Calculated properties

| crystal | symmetry | system | theory | remark | result | experiment |
|---|---|---|---|---|---|---|
| Sc4Ir2In | R-3m | - | r2SCAN+SOC | - | DOS near E_F (about ±0.4 eV) 0.517 states/eV per atom | - |
| Mg6ZnBeS8 | Amm2 | - | HSE06 | doubtful | directional harmonic mean hole mass ⟨1/m_h*⟩⁻¹ 0.631 mₑ | - |
| SnRhU | P-62m | - | r2SCAN | - | DOS near E_F (about ±0.4 eV) 0.922 states/eV per atom; spin polarization P close to the Fermi level 63.02 %; highest spin moment of any atom 2.227 μB | ordered moment 2.1 μB (for U, neutron scattering) |
| Pt4CaGe2(001) surface | P4_2/mnm | film 7.9 angstroms in thickness | MACE-MPA-0 (machine-learned potential) | - | surface energy 1.3 J/m^2 | - |
| In2Cu9Sc | C2/m | neutral missing Cu atom (site 1 of 3), 36-site supercell, all Δμ = 0 relative to the elemental phases | r2SCAN+D3(BJ) | - | defect formation energy 0.5 eV | - |
| NiCoTaSi3 | R3m | - | PBEsol | - | E_form -0.5 eV per atom | - |
| SnPdScLi(110) surface | F-43m | film 9.1 angstroms in thickness | LDA | - | work function 2.6 eV | - |
| elpasolite-type AlNaCs2F6(110) surface | - | film 12.1 angstroms in thickness | HSE06 | - | average nearest-neighbour interatomic distance 2.093 Å; z_max − z_min of the slab's atomic positions 11.46 Å; closest atom–atom distance 1.765 Å | - |
| BiCuAuIn | P3m1 | - | LDA | - | DOS near E_F (about ±0.4 eV) 0.378 states/eV per atom | - |
| Cu5NiIr | Cm | - | LDA | - | DOS near E_F (about ±0.4 eV) 0.690 states/eV per atom | - |
| CoZrSi | Pnma | - | r2SCAN | - | DOS near E_F (about ±0.4 eV) 0.654 states/eV per atom | - |
| sinoite (disilicon dinitride oxide) | - | Na substitutional on Si, substituted fraction x = 1/12 | HSE06 | doubtful: it includes the strain energy of another functional's geometry | substitution energy 10.3 eV | - |
| Cu2Au2Pt3 | P-1 | - | PBEsol | - | mean atomic volume 15 Å^3/atom | - |
| linzhiite (iron disilicide) | - | (001) surface plane, film 15.3 angstroms in thickness | PBEsol | - | calculated E_gap 0.0 eV | bulk FeSi2 (beta (orthorhombic), Cmce): band gap 0.81 eV (single crystal, 4 K, optical transmission) |
| Zn2Ni3W(101) surface | P4/mmm | film 7.7 angstroms in thickness | r2SCAN | - | surface energy 2.4 J/m^2 | - |
| Bi6SeS5Te3 | Cm | - | HSE06+D3 | - | mean interatomic distance between selenium and its 3 nearest neighbouring atoms 2.861 Å; mean interatomic distance between sulfur and its 3 nearest neighbouring atoms 2.875 Å | - |